DFT results

DFT (LDA) gives LaTiNO2 (Pmma) (at 10 GPa) a directional harmonic mean hole mass ⟨1/m_h*⟩⁻¹ of 0.371 m0.
PET-OMat-S+D3(BJ) (machine-learned potential) predicts that SiSSe (#156) has a lowest zone-centre optic mode frequency (negative when imaginary) of 175.8 cm⁻¹.
GLLB-SC predicts that a free-standing 2D crystal of Bi2Te2S (biaxially strained in plane by +4%) has a computed band gap E_g of 1.31 eV.
DFT (LDA) gives CdPb3S4 (#166) (+1% isotropic strain within the (0001) plane) a computed E_g^dir of 0.329 eV.
DFT-PBE gives Co4LuGe2 (#136) a net magnetic moment μ of 0.06 μB/atom.
DFT-PBE gives NbTi3C4 (R-3m) (+2% biaxial strain in the (0001) plane, other dimensions held) a DOS near E_F (about ±0.2 eV) of 0.248 states/eV per atom.
DFT-PBE gives GaAlO3 (R3c) a ΔE_f of -2.37 eV/atom.
DFT-PBEsol predicts that MnP-type iron arsenide has a volume per atom of 12.9 Å³ per atom. When it is measured, the volume is 13.81 Å³/atom (diffraction).
PET-OMat-S (machine-learned potential) predicts that VNb3Se6 (#182) (uniaxially strained by +1.5% along [1-100]) has a volume per atom of 20.6 Å³ per atom.
DFT (LDA) gives NbTi4N5 (#166) (uniaxially strained by +3% along [0001]) an average transverse strain of -0.843 %.
DFT-r2SCAN predicts that Sn2Fe5MnGe2 (#8) has a net magnetic moment μ of 1.43 μB/atom.
DFT (LDA) gives In2AlAsSb2 (Imm2) (-4.5% biaxial strain in the (001) plane, other dimensions held) an E_strain of 50.87 meV/atom and an average in-plane stress (tensile positive) of -6.759 GPa.
DFT-r2SCAN gives CaF2-type nickel disilicide (uniaxially strained by +3.6% along [001]) a computed band gap E_g of 0.00 eV.
DFT-PBEsol predicts that HfSiC2 (#160) has a density of 7.380 g/cm3, a mean nearest-neighbour (NN) spacing of 1.963 Å, a cell length a of 3.281 Å and a Hf-site bond length averaged over the 4 nearest neighbours of 2.123 Å.
DFT-PBEsol predicts that TaScB4 (#47) (-1% isotropic strain within the (001) plane) has a DOS near E_F (about ±0.2 eV) of 0.114 states/eV per atom.
DFT-PBEsol predicts that In3NP2 (Pm) (-0.8% biaxial strain in the (001) plane) has a volume per atom of 21.4 Å³ per atom.
rigid-ion Morse (force field) predicts that Zn5MgO6 (#146) has a volume per atom of 11.7 Å³ per atom.
DFT (LDA) gives SnCuAg2 (#187) (under 4 GPa pressure) a DOS near E_F (about ±0.2 eV) of 0.321 states/eV per atom.
DFT-r2SCAN gives zirconium nitride (#194) (-0.5% isotropic strain within the (0001) plane) (remark: doubtful) an average Fermi velocity of 4.677 10⁵ m/s.
WC gives niobium carbide (#187) a DOS near E_F (about ±0.2 eV) of 0.834 states/eV per atom and an average Fermi velocity of 3.611 10⁵ m/s.
DFT-PBE gives ordered AlP0.5As0.5 (#115) (-2.4% isotropic strain within the (001) plane) (remark: without LO-TO splitting) a maximum zone-center phonon frequency (no LO-TO splitting) of 415 cm⁻¹.
DFT-PBEsol predicts that ZnCdMgO3 (#8) (+1% isotropic strain within the (001) plane) has an E_strain of 1.026 meV/atom and an average in-plane stress (tensile positive) of 1.341 GPa.
PBE0@PBE gives cubic potassium hexabromostannate a computed band gap E_g of 2.89 eV.
DFT-PBE predicts that PtNi (#141) (keeping the NiCu lattice) has a net magnetic moment μ of 0.34 μB/atom. In experiments on unstrained PtNi (disordered, Fm-3m), the saturation moment per atom is 0.25 μB (disordered, vibrating sample magnetometer).
PET-MAD-S 1.6 (machine-learned potential) predicts that cubic antiperovskite PbCa3O has a volume per atom of 22.7 Å³ per atom. As measured, PbCa3O (Pm-3m) has a volume of 22.77 Å³/atom (diffraction).
DFT-PBEsol gives SnTiCd2O6 (#146) (+2% isotropic strain within the (0001) plane) (remark: doubtful) a directional harmonic mean hole mass ⟨1/m_h*⟩⁻¹ of 1.453 m0.
HSE06+D3(BJ) predicts that a free-standing 2D crystal of ordered In0.5Ga0.5Se (+0.8% in-plane uniaxial strain perpendicular to the shortest lattice vector) (remark: doubtful: the step to a band edge, which was taken from another method's bands, may not hold here) has a computed band gap E_g of 2.16 eV.
DFT-r2SCAN predicts that KFe2F7 (Cmmm) has a net magnetic moment μ of 0.00 μB/atom.
SevenNet-0 (machine-learned potential) predicts that CePbCuO4 (I4mm) has a ΔE_f of -1.91 eV/atom.
PET-OMat-S+D3(BJ) (machine-learned potential) gives beta-GaSe (P63/mmc) (+3.38% shear strain between [1-100] and [0001]) an E_strain of 0.705 meV/atom and a stress in shear of 0.257 GPa.
DFT-r2SCAN gives YIn2AlO6 (R3) (+0.8% uniaxial strain along [0001]) (remark: doubtful) a directional harmonic mean hole mass ⟨1/m_h*⟩⁻¹ of 2.609 m0.
DFT-PBE gives aluminum vanadate (#65) a volume per atom of 9.5 Å³ per atom.